Crystal  Symmetry  System  Method  Remark  Result  experimental value
F2OSeY2  P4mm, #99  -  RPA@r2SCAN  doubtful: the cell and its end members may not have kept one structure  formation energy referenced to the P4/nmm phases of YOF and YSeF 304.2 meV per atom  -
Ge5Pb3  Amm2, #38  -  PET-OMat-S (machine-learned potential)  doubtful: it relaxed to a cell whose proportions differ from the given one's by over 8%  atomic volume 30.9 Å3/atom  -
Ba2GeO6Zr  P4/mmm, #123  on the lattice of Ba2ZrSnO6  evGW@r2SCAN  -  calculated E_g (direct) 3.517 eV  -
vacancy-ordered double perovskite Cs2PtCl6  Fm-3m  at 4 GPa  TPSS  -  calculated E_g 1.85 eV  Cs2PtCl6 (Fm-3m) at ambient pressure: optical gap 2.16 eV (powder)
wurtzite beryllium sulfide  -  +1.5% biaxial strain in the (11-20) plane, other dimensions held  DFT-LDA  -  calculated E_g 3.34 eV  unstrained BeS (F-43m): band gap 5.5 eV
AlRu4Ti3  Pmmm, #47  -  HSE06 hybrid DFT  -  average DOS within approximately ±0.2 eV of the Fermi level 0.287 states/eV per atom  -
Al3PtSi2Zr3  P-62m, #189  -  DFT (PBEsol)  -  atomic volume 16.8 Å3/atom  -
Sc3Ir2In  P4/mmm  -  PET-OMAD-S (machine-learned potential)  -  B_0 104 GPa  -
Cu3InO6Sc2  C2/m, #12  -  DFT (PBEsol)  doubtful: it relaxed to a cell whose proportions differ from the given one's by over 8%  formation energy per atom -2.00 eV atom⁻¹  -
NiPd2Ta  P4/mmm, #123  -  PET-OMat-S (machine-learned potential)  -  B_0 200 GPa  -
cinnabar-phase cadmium telluride  -  -  Stillinger-Weber (force field)  -  lowest zone-center optical phonon frequency (negative if imaginary) 16.74 cm-1  -
MnRu2Sb  R-3m  -  DFT (PBEsol)  -  atomic volume 14.6 Å3/atom  -